- Cr3Au5 [Cmmm], at 6 GPa: r2SCAN+rVV10 (remark: not the ground state) volume 16.1 Å³ per atom
- chalcopyrite silver aluminum sulfide [#122]: OFR2 volume 20.8 Å³ per atom [measured: volume = 20.80 Å³/atom (diffraction)]
- tetragonal intermetallic OsNi6Cu [#123]: OFR2 density of states within about 0.2 eV of the Fermi level 1.252 states/eV per atom
- triclinic HfS2I2 [#2], cell parameters taken from HfSe2I2: HSE06+D3 mean distance to the nearest neighbour 2.513 Å, mean distance from the S site to its first shell of neighbours 2.050 Å
- hexagonal PtSSe [#186]: LAK (remark: doubtful: it includes the strain energy of another functional's geometry) energy of formation -0.44 eV per atom
- FeCo3B4 [Pm], -2.25% uniaxial strain along [010], other dimensions held: OFR2 density of states within about 0.2 eV of the Fermi level 0.429 states/eV per atom, spin polarisation near the Fermi level -41.97 %, largest spin moment on one atom 1.056 μB
- triclinic C14N2H6SeS [#1]: mTASK theoretical smallest direct gap 2.057 eV
- TiCo6Al6 [Immm], -1% biaxial strain in the (001) plane: PBEsol lattice constant a 4.814 Å, lattice constant b 7.907 Å, lattice constant c 8.411 Å, density 5.843 g/cm³, mean distance to the nearest neighbour 2.435 Å, shortest distance from Ti to its first shell of neighbours 2.614 Å